Simulation summary

Q: What does hybrid DFT (HSE06) give for Mg2SnSiO6 (C2/m)?
A: The calculated band gap E_g is 4.7 eV.

Task: estimate the DFT (r2SCAN) result for MgCO3 (P321) (-1% uniaxial strain along [0001]).
Answer: calculated band gap E_g 5.6 eV

Q: What does hybrid DFT (HSE06) give for Hf2RuAl3 (R-3m)?
A: The calculated band gap E_g is 0.0 eV.

Task: estimate the DFT-LDA result for MgAl2O4 (Cmcm).
Answer: calculated band gap E_g 5.2 eV

Task: estimate the hybrid DFT (HSE06) result for BaIrRhB2 (I-4m2).
Answer: calculated band gap E_g 0.0 eV

Task: estimate the hybrid DFT (HSE06) result for the scandium aluminum boride ScAlB4 (Pmmm).
Answer: calculated band gap E_g 0.0 eV

Q: What does r²SCAN+SOC give for Ti2MoSi2 (C2/m) (on the lattice of Ti2MoAl2)?
A: The calculated band gap E_g is 0.0 eV.

Q: What does hybrid DFT (HSE06) give for intermetallic VMo2W3 (P4/mmm)?
A: The calculated band gap E_g is 0.0 eV.

Task: estimate the revTPSS result for intermetallic WPt3 (Pm-3m) (on the lattice of WNi3).
Answer: calculated band gap E_g 0.0 eV

Task: estimate the HSE12s result for SnSiC (P-3m1) (remark: doubtful).
Answer: calculated band gap E_g 0.3 eV

Task: estimate the DSH result for the calcium oxide CaO2 (Immm) (-2.25% biaxial strain in the (100) plane).
Answer: calculated band gap E_g 6.4 eV

Task: estimate the HSEsol result for intermetallic HfRuIrAl (F-43m) (+2% uniaxial strain along [111]).
Answer: calculated band gap E_g 0.5 eV

Q: What does DFT (PBEsol) give for the tin sulfide SnS2 (I4/mcm)?
A: The calculated band gap E_g is 0.0 eV.
Experimentally, SnS2 (hexagonal, P-3m1) has a band gap of 2.22 eV (300 K).

Task: estimate the HISS result for the hafnium tin sulfide Hf2Sn3S10 (P-3m1).
Answer: calculated band gap E_g 2.3 eV

Q: What does HSE06+D3 give for the copper aluminum telluride CuAlTe2 (Pm) (at 1 GPa) (remark: doubtful)?
A: The calculated band gap E_g is 1.4 eV.
Measurements on CuAlTe2 (chalcopyrite, I-42d) at ambient pressure find a band gap of 2.06 eV (300 K).

Task: estimate the DFT-LDA result for intermetallic VAu3 (P4/mmm) (remark: not the ground state; doubtful).
Answer: calculated band gap E_g 0.0 eV

Task: estimate the r²SCAN+SOC result for Heusler NbRu2Al (-1.6% uniaxial strain along [001]).
Answer: calculated band gap E_g 0.0 eV

Task: estimate the GW (G₀W₀@PBE) result for NaLiSrSiO4 (I-4) (-3% biaxial strain in the (001) plane).
Answer: calculated band gap E_g 7.1 eV

Q: What does hybrid DFT (HSE06) give for the rubidium fluoride RbF2 (I4/mmm)?
A: The calculated band gap E_g is 0.0 eV.

Task: estimate the optB88-vdW result for omega-phase Ti (+0.75% uniaxial strain along [0001]).
Answer: calculated band gap E_g 0.0 eV
Experimentally, unstrained Ti (hexagonal) has a band gap of 0 eV (a metal, no gap).

Q: What does hybrid DFT (HSE06) give for Pb4Zn2SnTe7 (R3m) (on the lattice of Pb4Cd2SnTe7)?
A: The calculated band gap E_g is 0.0 eV.

Task: estimate the hybrid DFT (HSE06) result for GeTe (P3m1) (remark: doubtful).
Answer: calculated band gap E_g 0.2 eV
In the lab, GeTe (amorphous) shows an optical gap of 0.7 eV (298 K, Tauc extrapolation, optical absorption).

Task: estimate the DFT (r2SCAN) result for ordered AlP0.5As0.5 (R3m) (+2.25% biaxial strain in the (0001) plane).
Answer: calculated band gap E_g 1.7 eV

Q: What does hybrid DFT (HSE06) give for intermetallic Mg3Sc3Cu2 (P-62m)?
A: The calculated band gap E_g is 0.0 eV.

Q: What does HSE12 give for the palladium telluride PdTe2 (Pa-3)?
A: The calculated band gap E_g is 0.0 eV.
Experimentally, PdTe2 (P-3m1) has a band gap of 0 eV (a metal, no gap).

Task: estimate the HSEsol result for L12 AgCu3 (on the lattice of PdCu3).
Answer: calculated band gap E_g 0.0 eV

Task: estimate the HSE06+D3(BJ) result for TaOI3 (C2/m).
Answer: calculated band gap E_g 1.8 eV

Q: What does hybrid DFT (HSE06) give for TeSnO4 (P2_13)?
A: The calculated band gap E_g is 3.2 eV.

Task: estimate the hybrid DFT (HSE06) result for the nickel silicide NiSi2 (Fm-3m) (+1.2% biaxial strain in the (111) plane).
Answer: calculated band gap E_g 0.0 eV

Q: What does MVS give for the lanthanum oxide La2O3 (Pnma)?
A: The calculated band gap E_g is 3.0 eV.
In experiments on La2O3 (hexagonal, P-3m1), the band gap is 5.8 eV.

Q: What does r²SCAN+D3(BJ)+SOC give for rocksalt ZnO (Fm-3m)?
A: The calculated band gap E_g is 1.6 eV.
Experimentally, ZnO (phase not stated) has a band gap of 3.4 eV (Zn-excess phosphor).

Task: estimate the hybrid DFT (HSE06) result for AgCuZnGeTe4 (I-4) (remark: doubtful).
Answer: calculated band gap E_g 0.4 eV